Computed values

* ordered Zr3Si0.5Ge0.5O8 (C2): rigid-ion Morse (force field) (remark: without LO-TO splitting) highest optical phonon frequency at Γ 932 cm-1
* TaMoN2 (P-6): MACE-MPA-0 (machine-learned potential) (remark: without LO-TO splitting) highest optical phonon frequency at Γ 544 cm-1
* AuSb2 (gold diantimonide) (Pa-3): DFT-r2SCAN (remark: without LO-TO splitting) highest optical phonon frequency at Γ 164 cm-1
* Li5TaO5 (C2/m): SevenNet-l3i5 (machine-learned potential) (remark: without LO-TO splitting) highest optical phonon frequency at Γ 717 cm-1
* Li3PS4 (lithium tetrathiophosphate) (I-42m), at 2.5 GPa: DFT-r2SCAN (remark: without LO-TO splitting) highest optical phonon frequency at Γ 548 cm-1
* ZrPtSi (F-43m): PET-MAD-S 1.6+D3(BJ) (machine-learned potential) (remark: without LO-TO splitting) highest optical phonon frequency at Γ 280 cm-1
* Cu3Zn2Al (P4/mmm): PET-OMat-S (machine-learned potential) (remark: without LO-TO splitting) highest optical phonon frequency at Γ 282 cm-1
* PtS (platinous sulfide) (P42/mmc), +3.6% shear strain between [110] and [001]: PET-OMAD-S (machine-learned potential) (remark: without LO-TO splitting) highest optical phonon frequency at Γ 459 cm-1
* InYSc2N4 (Pmm2): PET-OMAD-S (machine-learned potential) (remark: without LO-TO splitting) highest optical phonon frequency at Γ 608 cm-1
* TaPtSi (F-43m): DFT-PBEsol (remark: without LO-TO splitting) highest optical phonon frequency at Γ 246 cm-1
* IrPtO4 (Cmmm): SevenNet-0 (machine-learned potential) (remark: without LO-TO splitting) highest optical phonon frequency at Γ 707 cm-1
* Ga2AlP2As (P3m1): PET-OMAD-S (machine-learned potential) (remark: without LO-TO splitting) highest optical phonon frequency at Γ 433 cm-1
* Mg2Sb (Fm-3m): revPBE+D3(BJ) (remark: without LO-TO splitting) highest optical phonon frequency at Γ 212 cm-1
* Pb5HgS6 (P-6m2): PET-OMat-S (machine-learned potential) (remark: without LO-TO splitting) highest optical phonon frequency at Γ 242 cm-1
* TlGaSSe (R3m): AM05 (remark: without LO-TO splitting) highest optical phonon frequency at Γ 247 cm-1
* beta-molybdenum digermanide (I4/mmm), -0.5% biaxial strain in the (001) plane: CHGNet 0.3.0 (machine-learned potential) (remark: without LO-TO splitting) highest optical phonon frequency at Γ 167 cm-1
* tetragonal hafnium(IV) oxide: DFT-PBE (remark: without LO-TO splitting) highest optical phonon frequency at Γ 651 cm-1 [measured: HfO2 (P21/c): highest zone-centre phonon = 773 cm⁻¹ (Raman scattering)]
* hexagonal molybdenum monophosphide, -1% biaxial strain in the (10-10) plane: DFT-PBE (remark: without LO-TO splitting) highest optical phonon frequency at Γ 408 cm-1 [measured: unstrained MoP (P-6m2): highest zone-centre phonon = 409 cm⁻¹ (single crystal, Raman at room temperature)]
* Ga3PAs2 (Imm2), on the lattice of In3PAs2: GFN1-xTB (tight binding) (remark: without LO-TO splitting) highest optical phonon frequency at Γ 236 cm-1
* KSrCO3F (P-6m2): DFT-PBE (remark: without LO-TO splitting) highest optical phonon frequency at Γ 1400 cm-1
* monoclinic sodium nickel dioxide: DFT-PBE (remark: without LO-TO splitting) highest optical phonon frequency at Γ 558 cm-1
* rock-salt zirconium(III) nitride (Fm-3m), -2.4% uniaxial strain along [110], other dimensions held: DFT-PBEsol (remark: without LO-TO splitting) highest optical phonon frequency at Γ 536 cm-1
* L12 PtNi3 (Pm-3m), at 8 GPa: DFT-r2SCAN (remark: without LO-TO splitting) highest optical phonon frequency at Γ 280 cm-1
* NbW (Cmmm): PET-OMat-S (machine-learned potential) (remark: without LO-TO splitting) highest optical phonon frequency at Γ 219 cm-1
* RbLaS2 (R-3m), +2% biaxial strain in the (0001) plane: PET-OMat-S (machine-learned potential) (remark: without LO-TO splitting) highest optical phonon frequency at Γ 226 cm-1
* GaS (gallium monosulfide) (R-3m): PBE+D3(BJ) (remark: without LO-TO splitting) highest optical phonon frequency at Γ 368 cm-1 [measured: GaS (3R rhombohedral R-3m): highest zone-centre phonon = 362 cm⁻¹ (film, Raman)]
* ordered In0.5Al0.5BP2 (Amm2): DFT-PBEsol (remark: without LO-TO splitting) highest optical phonon frequency at Γ 657 cm-1
* ordered Sn2Ge0.5Si0.5O4 (P3m1): SevenNet-0 (machine-learned potential) (remark: without LO-TO splitting) highest optical phonon frequency at Γ 816 cm-1
* PbZrO3 (lead(II) zirconate) (P4mm), on the lattice of PbTiO3: rev-vdW-DF2 (remark: without LO-TO splitting) highest optical phonon frequency at Γ 723 cm-1
* macedonite (lead(II) titanate), +1.5% uniaxial strain along [110]: DFT-PBEsol (remark: without LO-TO splitting) highest optical phonon frequency at Γ 630 cm-1 [measured: unstrained PbTiO3 (tetragonal, P4mm): highest zone-centre phonon = 794 cm⁻¹ (single crystal, A1(LO3) mode, Raman)]
* wurtzite GaSb (P63mc): MACE-MPA-0 (machine-learned potential) (remark: without LO-TO splitting) highest optical phonon frequency at Γ 203 cm-1 [measured: GaSb (F-43m): highest zone-centre phonon = 226 cm⁻¹ (by Raman scattering, on a bulk sample)]
* MoVN2 (Pmm2): DFT-PBEsol (remark: without LO-TO splitting) highest optical phonon frequency at Γ 643 cm-1